Computed values

Bi₃As (space group Cm) by AM05 -> V/N 32 Å^3/atom
delta-tantalum(III) nitride by WC -> N(E) within ~0.2 eV of EF 0.410 states/eV per atom
Li₂Sn₅ (space group P4/mbm) by r2SCAN meta-GGA -> calculated band gap 0.0 eV
strontium tin oxide (SrSnO₃) (space group I4/mcm), fixed SrRuO₃ cell by DFT (PBEsol) -> average nearest-neighbor distance ⟨dNN⟩ 2.083 angstrom, average nearest-neighbor distance at the 6-coordinate Sn site 1.990 angstrom
Sb₃AlPAs₃ (space group Pm) by DFT (PBEsol) -> V/N 23 Å^3/atom
Pb2SnO3 (space group P21/m) by rev-vdW-DF2 -> electron effective mass 0.32 m_e
zinc-blende ZnO by HSE06 hybrid DFT -> calculated smallest direct gap 2.301 eV [measured: band gap = 3.27 eV (zinc blende)]
NbSi₄C₅ (space group P3m1) by PET-MAD-S 1.6 (machine-learned potential) -> lowest zone-center optical phonon frequency (negative if imaginary) 101.3 1/cm
Ag2W3O9 (space group P-3m1) by PET-OMAD-S (machine-learned potential) -> GH 94.93 GPa, Young's modulus (Voigt–Reuss–Hill average) 251.0 GPa, elastic stiffness coefficient c11 355.2 GPa, elastic stiffness coefficient c12 150.6 GPa, elastic stiffness coefficient c13 198.4 GPa, elastic stiffness coefficient c33 308.1 GPa
ordered In₁.₅Al₀.₅O₃ (space group R3) by WC -> harmonic mean of the directional hole effective masses 3.118 m_e
Hf₃Ta₂Al₃ (space group P6₃/mcm) by DFT (PBEsol) -> ρ 11.03 g/cm³, average nearest-neighbor distance ⟨dNN⟩ 2.757 angstrom, unit-cell parameter a 7.960 angstrom, unit-cell edge length c 5.370 angstrom, average nearest-neighbor distance at the 8-coordinate Ta site 2.752 angstrom
SnSi₆C₇ (space group R3m), -1.2% uniaxial deformation along [0001] by DFT (PBEsol) -> mean transverse strain ε_trans 0.142 %
scheelite-type sodium lanthanum double tungstate (space group I4̄), +3% axial strain along [001] at fixed cross-section by DFT (PBE) -> average nearest-neighbor distance ⟨dNN⟩ 1.937 angstrom, shortest Na–X distance (X in the first shell) 2.622 angstrom, first-shell Na bond distance (max.) 2.641 angstrom
Hf₂Sn₂PI (space group P4mm) by DFT (PBE) -> lowest zone-center optical phonon frequency (negative if imaginary) 54.43 1/cm
manganese(II) aluminate spinel (space group Fd3̄m), (001) biaxial strain, ε = -0.8% by SevenNet-0 (machine-learned potential) -> ΔE vs. the undeformed cell 0.791 meV/atom, mean in-plane stress σ∥ (positive = tensile) -1.559 GPa
ZrWSn₂S₈ (space group C2/m) by DFT-LDA -> N(E) within ~0.4 eV of EF 0.381 states/eV per atom
iron diboride (FeB₂) (space group Pnma), +2% biaxial strain parallel to (010), zero out-of-plane strain by PET-OMat-S+D3(BJ) (machine-learned potential) -> lowest zone-center optical phonon frequency (negative if imaginary) 212.4 1/cm
ordered Cd₀.₂₅Zn₀.₇₅Se (space group P3m1) by DFT (PBEsol) -> ρ 5.438 g/cm³, average nearest-neighbor distance ⟨dNN⟩ 2.465 angstrom, unit-cell parameter a 4.051 angstrom, unit-cell edge length c 13.41 angstrom, average nearest-neighbor distance at the 4-coordinate Se site 2.495 angstrom
H₄NF phase I, (0001) biaxial strain, ε = -0.5% by DFT-LDA (remark: without LO-TO splitting) -> top zone-centre optical mode 3062 1/cm [measured: unstrained H4NF (P63mc): highest zone-centre phonon = 2876 cm⁻¹ (powder, Raman spectroscopy)]
zirconium orthogermanate (ZrGeO₄) (space group Pmmm) by DFT (PBEsol) -> calculated band gap 0.8 eV
ordered GaTe₀.₅Se₀.₅, isolated sheet, uniaxial ε = +1.5% along the shortest lattice translation by PET-OMat-S+D3(BJ) (machine-learned potential) (remark: without LO-TO splitting) -> top zone-centre optical mode 286 1/cm
antifluorite dimagnesium plumbide by DFT-LDA -> polycrystalline longitudinal elastic wave velocity vl 3.714 km s⁻¹, shear sound speed (polycrystalline) 2.142 km s⁻¹, Debye temperature from elastic constants 240.1 K [measured: Debye temperature = 275 K (from elastic constants, from measured elastic constants)]
ordered In₀.₄Ga₀.₂Al₀.₄P (space group Cm), (001) biaxial strain, ε = -3% by mBJ (remark: doubtful) -> harmonic mean of the directional hole effective masses 0.352 m_e
Cd₅ZnS₅Se (space group P31m) by DFT (PBEsol) -> lowest zone-center optical phonon frequency (negative if imaginary) 42.39 1/cm